Calculated properties

BaSi2 (space group P6/mmm, no. 191), Ge incorporated on the Si sublattice, 1-in-24 replacement / PBEsol (remark: doubtful: the cells may differ in a second way, such as a distortion that only some of them made, so their differences needn't come from the stated change) / lattice constant a 4.109 Å / lattice parameter c 5.026 Å / relative variation of the volume per atom 0.705 %
Ga6P5N (space group Cm, no. 8), Zn incorporated on the Ga sublattice (site 2 of 4), 1-in-18 replacement / PBEsol / lattice constant a 6.424 Å / lattice parameter b 11.11 Å / lattice parameter c 6.549 Å / d_avg (doped site to nearest atom) 2.112 Å / relative variation of the volume per atom -0.327 %
SnGeC2 (space group P3m1) / PBE / lattice constant a 3.429 Å / lattice parameter c 11.25 Å
Sn2GeSi5 (space group Pm, no. 6) / LDA / lattice constant a 6.960 Å / lattice parameter b 4.019 Å / lattice parameter c 6.997 Å
GeSi4C5 (space group I-4m2, no. 119) / PBE / lattice constant a 3.129 Å / lattice parameter c 22.11 Å / theoretical density 3.759 g/cc / average nearest-neighbor distance 1.908 Å / mean interatomic distance between germanium and its 4 nearest neighbouring atoms 1.969 Å
CdP2 (space group Pna21) / r2SCAN / lattice constant a 9.936 Å / lattice parameter b 5.434 Å / lattice parameter c 5.198 Å [lab value: a = 9.9, b = 5.408, c = 5.171 Å (diffraction, on the paper's own axes)]
Hf2CSn MAX phase (space group P63/mmc) / r2SCAN / lattice constant a 3.333 Å / lattice parameter c 14.35 Å [lab value: a = 3.32, c = 14.39 Å (211 MAX phase)]
La3Y (space group P63/mmc), Sr substituting for Y, 1 in 6 / PBE / lattice constant a 7.564 Å / lattice parameter c 6.019 Å / average distance from the dopant site to its 12 nearest neighbors 3.841 Å / relative variation of the volume per atom 1.770 %